At the mTASK level, ScSbO4 (P21/c) shows an effective mass of electrons of 0.53 m0.
At the r2SCAN+D3(BJ)-ATM level, Ag5Pd (Cmmm) ((100)-plane biaxial strain: +2.4%) shows a density of states N(E) averaged over approximately E_F ± 0.2 eV of 0.257 states/eV per atom, an E_strained − E_unstrained of 5.538 meV/atom and a mean in-plane stress σ_∥ (positive = tensile) of 2.038 GPa.
As measured, unstrained SrO2 (I4/mmm) has a volume of 13.76 Å³/atom (diffraction). According to TM, SrO2 (Cmcm) (under uniaxial strain of +2.25% in the [001] direction) (remark: doubtful: it relaxed to a cell whose proportions differ from the given one's by over 8%) has a volume of 17 Å³ per atom.
At the DFT (PBEsol) level, CrMoV2 (Fm-3m) (under uniaxial strain of +1.5% in the [110] direction) shows a lowest zone-centre optic mode frequency (negative when imaginary) of 239.5 cm⁻¹.
At the r2SCAN meta-GGA level, CrV5 (P4/mmm) shows a density of states N(E) averaged over approximately E_F ± 0.2 eV of 1.437 states/eV per atom.
At the HSEsol level, BaCO3 (R3m) ((0001)-plane biaxial strain: +0.5%) shows a calculated E_g of 6.4 eV.
According to PET-MAD-S 1.6 (machine-learned potential), Ag2H6N2IBr (Pm) has a ΔH_f of -0.4 eV/atom.
According to HSE06 hybrid DFT, PdNb6Ta (Pm-3) has a calculated E_g of 0.0 eV.
According to DFT (PBEsol), ordered Mg0.2Cd0.4Zn0.4S (Imm2) ((001)-plane biaxial strain: -0.5%) has a lowest zone-centre optic mode frequency (negative when imaginary) of 42.31 cm⁻¹.
According to DFT (PBEsol), AlGa5PAs5 (P3m1) has a lowest zone-centre optic mode frequency (negative when imaginary) of 37.65 cm⁻¹, a mean phonon thermal conductivity κ_ph at a temperature of 300 K of 27.99 W/mK, a lattice contribution to the thermal conductivity normal to the c axis at room temperature of 31.36 W/mK and a mean κ_lat of the monoisotopic crystal at room temperature of 28.42 W/mK.
At the PET-OMat-S (machine-learned potential) level, PdIr (P4/mmm) shows a volume of 15 Å³ per atom.
At the r2SCAN meta-GGA level, ScCa2Se3 (Immm) shows a density of states N(E) averaged over approximately E_F ± 0.2 eV of 0.406 states/eV per atom.
At the HSE06 hybrid DFT level, Zr3MgN (Pm-3m) shows a calculated E_g of 0.0 eV.
At the DFT-LDA level, HfReSe2Te2 (P-6m2) shows a density of states N(E) averaged over approximately E_F ± 0.2 eV of 0.585 states/eV per atom.
According to DFT (PBEsol), CdCu2GeSe3Te (Cm) has a lowest zone-centre optic mode frequency (negative when imaginary) of 43.32 cm⁻¹.
According to DFT (PBEsol), GdScO2 (R-3m) (at 12 GPa) has a magnetic moment of 1.7 μ_B/atom.